BiSbTe3 (P1)
functional: r2SCANh
calculated widest DOS gap near the Fermi level EF: 0.610 eV
calculated E_gap (HOMO-LUMO): 0.610 eV

WSSe (P-6m2), substitutional Mo impurity at the W site (Mo_W) (next to 6 S), 1/8 substitution
functional: GFN1-xTB (tight binding)
calculated widest DOS gap near the Fermi level EF: 1.031 eV
calculated E_gap (HOMO-LUMO): 1.031 eV
lab value: WSSe (P3m1): optical gap 1.9 eV (film, 1 layer, 0 K, photoluminescence)

NaO (P-62m)
functional: HSE06@PBE
calculated widest DOS gap near the Fermi level EF: 3.801 eV
calculated E_gap (HOMO-LUMO): 3.801 eV

Ga3Al2N5 (I-4m2)
functional: DFT-PBEsol
calculated widest DOS gap near the Fermi level EF: 2.548 eV
calculated E_gap (HOMO-LUMO): 2.548 eV
lab value: Al0.4Ga0.6N (alloy, wurtzite, P63mc): band gap 4.22 eV (film, 295 K, optical transmission)

MgPb3I8 (P2/m), neutral interstitial H (H_i), supercell of 24 atoms
functional: HSE06@PBE
calculated widest DOS gap near the Fermi level EF: 1.381 eV
calculated E_gap (HOMO-LUMO): 1.354 eV
net magnetic moment of the simulation cell (spin only): 1 Bohr magnetons
maximum local spin moment: 0.167 Bohr magnetons

LiAgO (P-42m)
functional: hybrid DFT (HSE06)
calculated widest DOS gap near the Fermi level EF: 1.988 eV
calculated E_gap (HOMO-LUMO): 1.988 eV

CdHgS2 (R3m), neutral vacancy on the Cd sublattice (V_Cd), supercell of 28 atoms
functional: r2SCAN+rVV10
remark: doubtful: the moment doesn't fit the electron count, so bands are partly filled on this k-mesh
calculated widest DOS gap near the Fermi level EF: 0.678 eV
calculated E_gap (HOMO-LUMO): 0.000 eV

HfZr3O8 (I-42m), neutral vacancy on the Zr sublattice (V_Zr) (site 1 of 2), supercell of 24 atoms
functional: DFT-PBE
remark: doubtful
calculated widest DOS gap near the Fermi level EF: 3.533 eV

GeSc2Se2Te2 (Imm2), substitutional As impurity at the Se site (As_Se) (4-fold site), doped with 25% arsenic
functional: DFT (r2SCAN)
calculated widest DOS gap near the Fermi level EF: 0.296 eV
calculated E_gap (HOMO-LUMO): 0.000 eV

Na3LiI4 (P-43m)
functional: DFT-PBEsol
calculated widest DOS gap near the Fermi level EF: 3.792 eV
calculated E_gap (HOMO-LUMO): 3.792 eV

Al4P3As (R3m), substitutional Ge impurity at the As site (Ge_As), 1/4 substitution
functional: DFT-PBEsol
calculated widest DOS gap near the Fermi level EF: 0.569 eV
calculated E_gap (HOMO-LUMO): 0.000 eV

GaAl3N4 (P-43m), neutral vacancy on the N sublattice (V_N), supercell of 32 atoms
functional: DFT-PBE
calculated widest DOS gap near the Fermi level EF: 2.507 eV
calculated E_gap (HOMO-LUMO): 0.000 eV
lab value: Al0.75Ga0.25N (alloy, wurtzite, P63mc): band gap 5.25 eV (film, 300 K, deep-UV photoluminescence)

KNaSe (F-43m), substitutional As impurity at the Se site (As_Se), 1/8 substitution
functional: DFT-PBE
calculated widest DOS gap near the Fermi level EF: 1.107 eV
calculated E_gap (HOMO-LUMO): 0.000 eV

Mg2Zn2S3Se (P3m1), neutral Mg-on-Zn antisite (Mg_Zn) (next to 1 S and 3 Se), supercell of 32 atoms
functional: HSE06@PBE
calculated widest DOS gap near the Fermi level EF: 3.056 eV
calculated E_gap (HOMO-LUMO): 3.056 eV

GeSi4 (Cm), substitutional Mg impurity at the Si site (Mg_Si) (site 1 of 8), 1/24 substitution
functional: hybrid DFT (HSE06)
calculated widest DOS gap near the Fermi level EF: 0.387 eV
calculated E_gap (HOMO-LUMO): 0.000 eV
lab value: Si0.8Ge0.2 (alloy, amorphous): optical gap 1.62 eV (film, hydrogenated (a-Si1-xGex:H), glow discharge)

Sc4InN5 (R-3m), substitutional O impurity at the N site (O_N) (site 2 of 3), doped with 20% oxygen
functional: DFT-PBEsol
calculated widest DOS gap near the Fermi level EF: 0.708 eV
calculated E_gap (HOMO-LUMO): 0.000 eV